First-principles data

Formula; Space group; Case; Method; V/N [Å3/atom]; experiment
PtS4V; C2/m, no. 12; -; PBE+D3(BJ); 17.3; -
IMn2P; P3m1, no. 156; -; rVV10; 24.3; -
Ga2N5Sc3; I4/mmm, no. 139; -; GGA-PBEsol; 10.5; -
3R-S2W; R3m, no. 160; (10-10) plane strained biaxially by -2%; rev-vdW-DF2; 17.3; unstrained S2W (R3m): volume 17.74 Å³/atom (diffraction)
AlInO3; R3, no. 146; -; GGA-PBE; 10.8; -
GaO6Y3; Cmc21, no. 36; -; MACE-MPA-0+D3(BJ) (machine-learned potential); 13.4; -
Ge6Si5Sn; Pmm2, no. 25; +0.75% uniaxial deformation along [010]; GFN1-xTB (tight binding); 23.9; -
CoNi2Si6; Immm; -; GGA-PBEsol; 12.7; -
MoTe4W; Cm, no. 8; at 3 GPa; PBE+D3(BJ); 23.1; -
BaHfSe2; R3m; -; MACE-MPA-0 (machine-learned potential); 34.8; -
AlGaN2; P3m1, no. 156; (0001) plane strained biaxially by -2.4%; r²SCAN; 10.7; -
Ag2Ni3Sn2; Cm, no. 8; -; GGA-PBEsol; 16.2; -
HfO8Sn3; P2, no. 3; -; GGA-PBE; 12.4; -
O8SiSn3; Cmmm, no. 65; -; GGA-PBE; 11.5; -
Ti; P6/mmm, no. 191; at 8 GPa; MEAM (force field); 16.6; Ti (P63/mmc) at ambient pressure: volume 17.66 Å³/atom (diffraction)
AsBa2S6Sb; Fm-3m, no. 225; -; PET-OMat-S (machine-learned potential); 25.0; -
Ba2O6TiZr; Pmm2, no. 25; (001) plane strained biaxially by +1%; WC; 14.0; -
SnGeSiN4; Pm; -3.6% biaxial strain in the (100) plane; PET-OMAD-S+D3(BJ) (machine-learned potential); 12.2; -
hexagonal Li3Sb; P63/mmc; -; WC; 19.7; volume 19.88 Å³/atom (diffraction)
In2Ga2Se3Te; P3m1; -; DFT-LDA; 27.6; -
N4Ti2VZr; C2/m, no. 12; -; GGA-PBEsol; 9.8; -
cubic double perovskite Ba2NbO6Y; -; -; GGA-PBEsol; 14.9; volume 14.99 Å³/atom (diffraction)
Al3Ir; Pmm2, no. 25; -; GGA-PBE; 14.6; -
GeIScSe2; I-4m2, no. 119; -; GGA-PBEsol; 29.4; -